According to PW91, a (001) film of GaN (about 8 Å thick) has an ionization potential of 4.60 eV.

At the DFT-PBEsol level, the neutral C self-interstitial in Al<sub>4</sub>HfZrC<sub>5</sub> (space group R3m) (supercell size: 33 atoms) shows a largest shift of a host atom of 0.577 Å.

According to GFN1-xTB (tight binding), ordered Al<sub>0.5</sub>In<sub>0.5</sub>P (space group P-4m2) has a shear modulus (Hill average) of 28.47 GPa, a Young's modulus (Hill average) of 75.17 GPa, an energy of mixing from InP and AlP in the F-43m structure of -193.2 meV/atom, a Poisson's ratio (Hill average) of 0.320, a longitudinal speed of sound in a polycrystal of 5.497 km/s and a transverse speed of sound in a polycrystal of 2.827 km/s.

According to PET-OMAD-S+D3(BJ) (machine-learned potential), WMoSe3Te (space group Pmn21) has a lowest optical phonon at the zone centre (negative if imaginary) of 30.80 cm⁻¹.

According to LAK, MnFeTi4O8 (space group F-43m) (remark: doubtful) has a density of states within about 0.4 eV of the Fermi level of 0.481 states/eV per atom, a spin polarisation near the Fermi level of -89.85 % and a largest spin moment on one atom of 4.357 μB.

At the HSE06@PBE level, the (10-10) surface of wurtzite ZnO (space group P63mc) (5.6 Å film) shows an ionization potential of 7.37 eV. In experiments on the (10-10) surface of ZnO (P63mc), the ionisation energy is 7.82 eV ((10-10) face).

At the MACE-MPA-0+D3(BJ) (machine-learned potential) level, Y2Bi2Se3Te3 (space group Cm) shows a bulk modulus of 36 GPa.

At the MACE-MPA-0 (machine-learned potential) level, Al3BAs4 (space group P-43m) shows a formation energy of -0.24 eV/atom.

According to EAM (force field), the (100) surface plane of TaW (space group Cmmm) (slab thickness = 6.5 Å) has a surface energy of 2.65 J/m2.

At the rVV10 level, ordered Sn<sub>0.5</sub>Ge<sub>0.5</sub>Se (space group Pmn2<sub>1</sub>) shows a lattice constant a of 4.091 Å, a lattice constant b of 11.54 Å, a lattice constant c of 4.564 Å, a density of 5.383 g/cm³, a mean distance to the nearest neighbour of 2.715 Å and a mean distance from Sn to its 3 nearest neighbours of 2.823 Å.

At the DFT-PBEsol level, BaSrTiSnO<sub>6</sub> (space group Pmmm) shows a formation energy of -2.77 eV/atom.

According to MACE-MPA-0 (machine-learned potential), substitutional W on the Mo site in MoCo<sub>2</sub> (space group I4<sub>1</sub>/amd) (-1.2% biaxial strain in the (001) plane, 1/8 doping) has a substitution energy of -0.06 eV.

At the DFT (r2SCAN) level, ordered ZnS<sub>0.6</sub>Se<sub>0.4</sub> (space group Cm) shows a formation energy of -0.93 eV/atom.

At the PET-MAD-S 1.6 (machine-learned potential) level, the (101) surface plane of TlSe-type TlInTe<sub>2</sub> (slab thickness = 10.9 Å) shows a surface energy of 0.37 J/m2.

At the DFT-PBE level, Ca<sub>3</sub>MgF<sub>8</sub> (space group Pm-3m) shows a volume of 13.1 Å³/atom.

At the DFT-PBE level, InGa<sub>3</sub>Al<sub>2</sub>P<sub>6</sub> (space group P1) (remark: doubtful) shows an electron effective mass of 0.15 m_e.

At the DFT (LDA) level, the (10-10) surface of alpha-Ta2C (space group P-3m1) (13.4 Å film) shows a density of states within about 0.2 eV of the Fermi level of 0.650 states/eV per atom.

According to DFT-PBE, the (11-20) surface plane of PdAu (space group R-3m) (slab thickness = 4.3 Å) has a density of states within about 0.2 eV of the Fermi level of 1.119 states/eV per atom.

At the DFT (LDA) level, the (110) surface of FeNiS4 (space group P2/m) (10.8 Å film) (remark: doubtful) shows a mean distance to the nearest neighbour of 2.156 Å, a distance between the film's outermost nuclei of 9.156 Å and a shortest distance between two atoms of 2.078 Å.

At the SCAN level, CdPb<sub>3</sub>Se<sub>4</sub> (space group Pm-3m) (remark: doubtful: it includes the strain energy of another functional's geometry) shows a formation energy of -0.55 eV/atom.

At the DFT (r2SCAN) level, PbCaZr2O6 (space group I-42m) shows a volume of 13.6 Å³/atom.

According to SevenNet-0 (machine-learned potential), a neutral vacant Ge site (site 3 of 3) in ordered Si<sub>0.625</sub>Ge<sub>0.375</sub> (space group P1) (32-atom cell, Ge-rich growth conditions) has a formation energy of 1.70 eV.

At the DFT-PBE level, a neutral vacant C site in Ge<sub>5</sub>C (space group P-62m) (36-atom cell, C-rich growth conditions) shows a formation energy of 0.38 eV.

According to DFT-PBEsol, the (100) surface plane of Si<sub>2</sub>CGe (space group P-4m2) (slab thickness = 15.6 Å) has a surface energy of 0.53 J/m2.